Computed values

We ran PET-OMAD-S (machine-learned potential) on trigonal TaSnGe2 (P3m1, #156) (remark: without LO-TO splitting) and found that its highest zone-center phonon is 242 cm-1. When SrCaO2 (R-3m) (at 4 GPa) is calculated with rigid-ion Morse (force field), the volume is 14.6 Å³/atom. When ZrW$_{2}$TiSi$_{4}$ (Pm, No. 6) ((001) biaxial strain, ε$_{∥}$ = +1.5%, ε$_{⊥}$ = 0) is calculated with MACE-MPA-0 (machine-learned potential) (remark: doubtful: it relaxed to a cell whose proportions differ from the given one's by over 8%), the energy relative to the unstrained cell is 7.222 meV/atom and the mean in-plane stress, positive in tension is 4.961 GPa. When SnSi$_{3}$C$_{2}$Ge$_{2}$ (Pm, No. 6) (strained +3.6% in shear between [001] and [010]) is calculated with PBEsol, the calculated band gap is 0.00 eV. We ran HSE03 on a nanosheet of WS$_{2}$ and found that its calculated smallest direct gap is 2.289 eV. When ordered CdCl$_{1.5}$Br$_{0.5}$ (P$\bar{6}$m2, No. 187) is calculated with PBEsol+D3(BJ), the lowest optical phonon at the zone centre (negative if imaginary) is -41.93 cm⁻¹. We ran PBEsol on tetragonal Zr$_{2}$Fe (strained +2.25% in shear between [001] and [110]) and found that its density of states within about 0.2 eV of the Fermi level is 1.005 states/eV per atom, its energy relative to the unstrained cell is 0.734 meV/atom and its shear stress is 0.582 GPa. We ran PBEsol on alpha-Nb$_{2}$C (Pnma, No. 62) (uniaxial [010] strain of -1.6%) and found that its calculated band gap is 0.00 eV. In the lab, unstrained NbC0.5 (alloy, orthorhombic) shows a band gap of 0 eV (a metal, no gap). When MgTe (Fm$\bar{3}$m, No. 225) (uniaxial [111] strain of -2%) is calculated with GW (G₀W₀@PBEsol), the calculated band gap is 1.03 eV. Experimentally, unstrained MgTe (F-43m) has a band gap of 3.67 eV (2 K). We ran HSE06@PBE on HfSSe (P$\bar{3}$m1, No. 164) (pressurized to 2 GPa) and found that its calculated band gap is 0.85 eV. When Pb$_{2}$TiTaO$_{6}$ (P4/mmm, No. 123) (uniaxial [110] strain of +1.6%) is calculated with PBE, the lattice constant a is 4.048 Å, the lattice constant c is 8.071 Å, the density is 9.286 g/cm³, the mean distance to the nearest neighbour is 2.160 Å, the shortest distance from Ti to its first shell of neighbours is 2.024 Å and the longest distance from Ti to its first shell of neighbours is 2.026 Å. When Au2Ga (I4/mmm) is calculated with r2SCAN, the formation energy is -0.07 eV/atom. We ran PBE on AlScInN3 (P3m1) and found that its electron effective mass is 0.53 m_e. We ran HSE06@PBE on Janus SnSSe (P3m1, No. 156) (+0.75% biaxial strain parallel to (0001)) and found that its calculated smallest direct gap is 1.777 eV. We ran PET-OMat-S (machine-learned potential) on Ti$_{2}$NbN$_{3}$ (P$\bar{3}$m1, No. 164) (remark: without LO-TO splitting) and found that its highest zone-center phonon is 567 cm-1. We ran r2SCAN+rVV10 on AlBN$_{2}$ (Pmm2, No. 25) (pressurized to 4.5 GPa) and found that its lattice constant a is 2.734 Å, its lattice constant b is 5.783 Å, its lattice constant c is 4.981 Å, its density is 2.775 g/cm³, its mean distance to the nearest neighbour is 1.527 Å and its shortest distance from N to its first shell of neighbours is 1.403 Å. We ran HSE06@PBE on YInAlGaO6 (R3) and found that its calculated smallest direct gap is 4.562 eV. We ran CHGNet 0.3.0 (machine-learned potential) on PtNiGeSi (Pmn2$_{1}$, No. 31) (uniaxial [001] strain of -0.8%) and found that its energy relative to the unstrained cell is 0.237 meV/atom and its uniaxial stress, positive in tension is -0.626 GPa. We ran MACE-MPA-0 (machine-learned potential) on Ge$_{5}$Si$_{9}$ (R3m, No. 160) and found that its volume is 21.3 Å³/atom. When W2MoN3 (Imm2) (Imm2 order with 50% unlike pairs) is calculated with PBEsol, the volume is 10.0 Å³/atom. When Cs2AgSbI6 (Fm-3m) is calculated with r2SCAN, the hole mass (harmonic mean over directions) is 0.311 m_e. We ran PBE on EuAg5 (P6/mmm) (+1% biaxial strain in the (0001) plane) and found that its strain normal to the (0001) plane is -0.816 %. We ran SevenNet-0 (machine-learned potential) on a nanosheet of BiTeCl (uniaxially strained by -1.6% along a shortest lattice vector) (remark: without LO-TO splitting) and found that its highest zone-center phonon is 175 cm-1. When PtPdNi$_{2}$Ge$_{4}$ (Pm, No. 6) is calculated with PBEsol, the volume is 14.6 Å³/atom.